{"compound": "Ti2CrIr", "space_group": "Fm-3m", "system": "Ag substituting for Ir, 1 in 8", "method": "r²SCAN", "electronic density of states near the Fermi level (within about 0.4 eV) [states/eV per atom]": 0.696, "spin polarization P close to the Fermi level [%]": -61.60, "net spin magnetic moment per cell [μ_B]": 5.019, "maximum atom-resolved spin moment [μ_B]": 1.522}
{"compound": "LaRuPdSi2", "space_group": "I-4m2", "method": "LDA", "electronic density of states near the Fermi level (within about 0.4 eV) [states/eV per atom]": 0.588}
{"compound": "La2Pt3PdSn2", "space_group": "#156", "system": "neutral Vac(La) (8-fold site), 32-atom cell, from the pure elements", "method": "r²SCAN", "remark": "doubtful", "formation energy E_f [eV]": 4.18}
{"compound": "orthorhombic perovskite ScAlO3", "system": "Se(Al), 1 in 8", "method": "DD-PBE0", "calculated maximum gap around the Fermi energy [eV]": 2.519, "calculated energy gap between occupied and unoccupied states [eV]": 2.519, "net spin magnetic moment per cell [μ_B]": 1, "maximum atom-resolved spin moment [μ_B]": 0.317}
{"compound": "Ru2GeSi", "space_group": "P21", "method": "GGA-PBEsol", "bulk modulus B [GPa]": 213}
{"compound": "Hf3GaN", "space_group": "#63", "system": "(110) facet, 6.4 Å film", "method": "HISS", "remark": "doubtful: it includes the strain energy of another functional's geometry", "surface energy σ [J m⁻²]": 2.36}
{"compound": "chalcopyrite AgGaTe2", "experimental value": "longitudinal speed of sound = 2.99 km/s, Debye temperature = 212 K (chalcopyrite)", "method": "r²SCAN", "C44 [GPa]": 24.94, "Hill-averaged Poisson ratio": 0.328, "aggregate compressional wave velocity V_P [km s⁻¹]": 3.487, "S-wave velocity of the polycrystalline material [km s⁻¹]": 1.764, "elastic Debye temperature θ_D [K]": 188.4}
{"compound": "Ag3Zn4Al4", "space_group": "#2", "system": "(100) facet, 14.1 Å film", "method": "r²SCAN", "average nearest-neighbor distance [angstrom]": 2.656, "film thickness measured between the outermost atomic centers [angstrom]": 12.92, "shortest interatomic distance [angstrom]": 2.585}
{"compound": "Sc3NiAl3Si2", "space_group": "#189", "method": "HSE", "calculated band gap E_g [eV]": 0.00}
{"compound": "Hf5Ga", "space_group": "Cmmm", "method": "r²SCAN", "cell volume per atom [A^3/atom]": 20.7}
{"compound": "BaIr8P4", "space_group": "#87", "system": "(110) facet, 14.6 Å film", "method": "HSE", "electron work function [eV]": 5.19}
{"compound": "Mg4BC", "space_group": "P3m1", "method": "GGA-PBEsol", "cell volume per atom [A^3/atom]": 14.8}
{"compound": "Nb6RuIn", "space_group": "Pm-3", "system": "neutral Nb-on-Ru antisite, 32-atom cell, from the pure elements", "method": "SevenNet-l3i5 (machine-learned potential)", "formation energy E_f [eV]": 0.65}
{"compound": "SrScAgTe3", "space_group": "P21/m", "system": "Cd substituting for Ag, 1 in 4", "method": "HSE", "substitution energy [eV]": 0.74}
{"compound": "ordered InSe0.125S0.875", "space_group": "#6", "system": "O(S) (site 4 of 7), 1 in 14", "method": "GGA-PBEsol", "remark": "doubtful: it relaxed to a cell whose proportions differ from the given one's by over 8%", "substitution energy [eV]": -1.08}
{"compound": "NaAlSe2", "space_group": "#12", "method": "r²SCAN", "remark": "doubtful", "orientationally averaged effective hole mass (harmonic average) [m₀]": 1.589}
{"compound": "V3WAl2C2", "space_group": "#156", "system": "(11-20) facet, 5.8 Å film", "method": "HSE", "electron work function [eV]": 3.93}
{"compound": "cubic ZnO2", "system": "(110) facet, 6.9 Å film", "method": "HSE", "valence band maximum below the vacuum level [eV]": 6.62}
{"compound": "VNbO4", "space_group": "#13", "system": "(001) facet, 5.0 Å film", "method": "r²SCAN", "calculated band gap E_g [eV]": 0.25}
{"compound": "LaIrAs2", "space_group": "R-3m", "system": "(11-20) surface, 4.1 Å film", "method": "optB88-vdW", "electron work function [eV]": 3.65}
{"compound": "Ca5Si2Bi", "space_group": "#69", "system": "neutral Vac(Ca) (9-fold site), 32-atom cell, from the pure elements", "method": "GGA-PBEsol", "formation energy E_f [eV]": 1.86}
{"compound": "Cd2OS", "space_group": "P3m1", "system": "neutral Cd vacancy (next to 3 O and 1 S), 36-atom cell", "method": "r2SCAN+D4", "remark": "doubtful: the moment doesn't fit the electron count, so bands are partly filled on this k-mesh", "net spin magnetic moment per cell [μ_B]": 1, "maximum atom-resolved spin moment [μ_B]": 0.101}
{"compound": "Ta3W2C5", "space_group": "#71", "system": "(010) facet, 8.8 Å film", "method": "BEEF-vdW", "electron work function [eV]": 4.18}
{"compound": "ZrSn4S10", "system": "Cl(S) (site 2 of 5) in a sheet, 1 in 20", "method": "r²SCAN", "remark": "doubtful", "net spin magnetic moment per cell [μ_B]": 0.333, "maximum atom-resolved spin moment [μ_B]": 0.038}
{"compound": "Cu3Al5", "space_group": "#12", "system": "(100) facet, 9.2 Å film", "method": "r²SCAN", "surface energy σ [J m⁻²]": 1.10}
{"compound": "TiNbMo4Ru2", "space_group": "R-3m", "system": "(11-20) surface, 4.4 Å film", "method": "HSE", "electronic density of states near the Fermi level (within about 0.2 eV) [states/eV per atom]": 0.691}
{"compound": "HfAsP", "space_group": "#129", "system": "(100) facet, 10.7 Å film", "method": "r2SCAN+SOC", "remark": "doubtful", "electronic density of states near the Fermi level (within about 0.2 eV) [states/eV per atom]": 0.374}
{"compound": "YFeF6", "space_group": "C2/m", "system": "sheet, 1 layer", "method": "r2SCAN+rVV10", "valence band maximum below the vacuum level [eV]": 8.76}
{"compound": "LiO", "space_group": "#62", "experimental value": "Li2O2 (P63/mmc): formation enthalpy = -151.9 kcal/mol (298 K)", "method": "HSE", "E_f [eV atom⁻¹]": -1.41}
{"compound": "BaCaSn", "system": "(001) film, about 10 Å thick, with Mg for the outermost Ba", "method": "GGA-PBEsol", "valence band maximum below the vacuum level [eV]": 3.18}
{"compound": "TiO2(B)", "space_group": "#12", "system": "Er(Ti) (6-fold site), 1 in 12", "method": "r²SCAN", "substitution energy [eV]": 1.57}
{"compound": "wurtzite-derived Mg2PN3", "system": "Se(P), 1 in 6", "experimental value": "undoped Mg2PN3 (Cmc21): band gap = 5.3 eV (powder, N K-edge X-ray emission and absorption spectroscopy)", "method": "DSH", "remark": "doubtful", "calculated maximum gap around the Fermi energy [eV]": 3.034}